DFT results

Within PET-OMat-S (machine-learned potential), an As-on-P substitution (AsP) in gallium phosphide (space group P42/mnm) (substituted fraction x = 1/16) is found to have an energy of substitution of 0.21 eV.

Within DFT-HSE06, a Pb-on-vanadium substitution (Pb_V) in V3Co (space group Pm-3n) (substituted fraction x = 1/24) is found to have a near-Fermi-level density of states (DOS, window half-width ≈ 0.4 eV) of 0.543 states/eV per atom.

Cu4Pd2AuSn (space group Amm2) was studied in BLYP (remark: doubtful: it includes the strain energy of another functional's geometry), where its energy relative to the composition-weighted average of Cu6AuSn and Pd6AuSn in their P-6m2 forms equals -73.44 meV per atom.

YAgCuIn(110) surface (space group F-43m) (7.1 Å thick film) was studied in DFT (LDA), where its workfunction equals 4.06 eV.

CsLiHgF6 (space group P312) was studied in DFT-r2SCAN, where its formation energy per atom equals -1.91 eV/atom.

Within DFT-HSE06, ordered CsPbI1.5Br1.5 (space group Pmc21) is found to have an energy relative to the composition-weighted average of CsPbBr3 and CsPbI3 in their Pnma forms of 10.40 meV per atom.

A neutral Ge-on-Ru antisite defect (GeRu) in CeRu2Ge2 (space group I4/mmm) (25-atom supercell) was studied in PBEsol+SOC, where its near-Fermi-level density of states (DOS, window half-width ≈ 0.4 eV) equals 1.597 states/eV per atom, its total spin magnetic moment of the cell equals 1.709 Bohr magnetons, its highest spin moment of any atom equals 0.311 Bohr magnetons and its largest magnitude of the atomic orbital moment μL equals 0.280 Bohr magnetons.

An In-on-Ga substitution (InGa) (6-fold site) in BaIr2Ga3 (space group Cmcm) (substituted fraction x = 1/12) was studied in WC, where its near-Fermi-level density of states (DOS, window half-width ≈ 0.4 eV) equals 0.438 states/eV per atom.

molybdenum monoboride (space group I41/amd) was studied in r²SCAN+SOC (remark: doubtful: it includes the strain energy of another functional's geometry), where its formation energy per atom equals -0.52 eV/atom. In experiments on it, the formation enthalpy is -103.9 kJ/mol (powder, 298 K).

ordered Ta0.5Nb0.5W3(010) surface (space group Imm2) (9.0 Å thick film) was studied in r²SCAN+SOC, where its calculated VBM–CBM gap equals 0.00 eV.

Within r²SCAN+SOC, an I-on-Se substitution (ISe) in Pd5HgSe (space group P4/mmm) (substituted fraction x = 1/4) (remark: doubtful: it includes the strain energy of another functional's geometry) is found to have an energy of substitution of 1.37 eV.

Within r²SCANh, ordered Zn0.5Hg0.5S0.25Se0.25Te0.5 (space group Pmm2) is found to have a calculated VBM–CBM gap of 0.65 eV.

Within rVV10, ordered SbSe0.5S1.5 (space group Cm) is found to have an energy relative to the composition-weighted average of SbSe2 and SbS2 in their C2/m forms of -0.474 meV per atom.

Within DFT-r2SCAN, Zr4AuGaN2 (space group P-6m2) is found to have an a-axis length of 3.287 angstrom, a cell length c of 13.95 angstrom, a mass density of 8.390 g/cm³, a mean NN distance of 2.437 angstrom and a min. internuclear distance of 2.268 angstrom.

ordered CdSe0.5Te0.5(100) surface (space group Pmn21) (8.9 Å thick film) was studied in HSE06@PBE, where its calculated VBM–CBM gap equals 2.07 eV.

Cu substituting for Te in alpha-TeO2 (space group P41212) (1 in 16) was studied in r²SCAN+rVV10 (remark: doubtful: it includes the strain energy of another functional's geometry), where its energy of substitution equals 3.68 eV.

A Ge-on-In substitution (GeIn) in In2HfSiO7 (space group Cm) (substituted fraction x = 1/6) was studied in DFT-HSE06 (remark: doubtful: it includes the strain energy of another functional's geometry), where its energy of substitution equals 2.29 eV.

Ba2Mg6In(100) surface (space group C2/m) (5.3 Å thick film) was studied in HISS, where its calculated VBM–CBM gap equals 0.00 eV.

Within DFT-PBEsol, a neutral vacant O site (VO) (site 3 of 4) in ZnTiNb2O8 (space group P2) (relative to the pure elements, supercell of 24 atoms) is found to have an E_form of 5.54 eV.

Within r²SCAN+D3(BJ), LiNbO3-type magnesium titanate(11-20) surface (space group R3c) (7.6 Å thick film) is found to have a calculated VBM–CBM gap of 3.47 eV. Experimentally, bulk MgTiO3 (R-3) has a band gap of 3.7 eV (298 K).

Within DFT-HSE06, a neutral Rh-on-Ir antisite in NbIr2Rh (space group P4/mmm) (32-atom cell, from the pure elements) (remark: doubtful: it includes the strain energy of another functional's geometry) is found to have an E_form of 0.11 eV.

A W-on-vanadium substitution (W_V) in trivanadium tetrasulfide (space group P63/m) (substituted fraction x = 1/12) was studied in rMS-RPBEl (remark: doubtful: it includes the strain energy of another functional's geometry), where its energy of substitution equals 1.28 eV.

HfZrTiSe6 (space group P312) was studied in PET-OMAD-S (machine-learned potential) (remark: doubtful: it includes the strain energy of another functional's geometry), where its formation energy per atom equals -1.25 eV/atom.

Within DFT-HSE06, Si substituting for Al (site 3 of 3) in Sc6InAl5 (space group C2/m) (1 in 10) (remark: doubtful: it includes the strain energy of another functional's geometry) is found to have an energy of substitution of 0.20 eV.

An Au-on-Pd substitution (AuPd) in Sc3Pd2Ni (space group P4/mmm) (substituted fraction x = 1/8) was studied in DFT-PBEsol, where its near-Fermi-level density of states (DOS, window half-width ≈ 0.4 eV) equals 0.712 states/eV per atom.

PbB2Se4(100) surface (space group I422) (11.1 Å thick film) was studied in DFT-PBEsol, where its surface energy γ equals 0.24 J/m2.

Within SevenNet-l3i5 (machine-learned potential), a neutral vacant Pd site (VPd) in Zr2Nb2Pd (space group I4/mmm) (relative to the pure elements, supercell of 25 atoms) is found to have an E_form of 2.57 eV.

CuBSSe (space group Cc) was studied in DFT-HSE06, where its calculated VBM–CBM gap equals 2.37 eV.

Within DFT-PBEsol, Mg3Y2Au4 (space group P-3m1) is found to have a near-Fermi-level density of states (DOS, window half-width ≈ 0.2 eV) of 0.559 states/eV per atom, an arithmetic mean of the Voigt and Reuss shear moduli of 14.88 GPa, a modulus of elasticity (Hill average) of 42.03 GPa, a single-crystal elastic constant C11 of 132.3 GPa, a single-crystal elastic constant C12 of 64.35 GPa and a single-crystal elastic constant C13 of 67.40 GPa.

ordered Hf0.5Ti0.5SiO4 (space group Pm) was studied in DD-RSH-CAM, where its calculated largest energy gap near the Fermi level equals 5.038 eV and its calculated energy gap between occupied and unoccupied states equals 5.038 eV.

BeCdPb2As4 (space group I-42m) was studied in vdW-DF3-opt2, where its near-Fermi-level density of states (DOS, window half-width ≈ 0.4 eV) equals 0.182 states/eV per atom.

A neutral Na self-interstitial (Na_i) in NaSrCuF6 (space group P312) (27-atom supercell) was studied in r²SCAN+D4, where its total spin magnetic moment of the cell equals 5 Bohr magnetons and its highest spin moment of any atom equals 1.218 Bohr magnetons.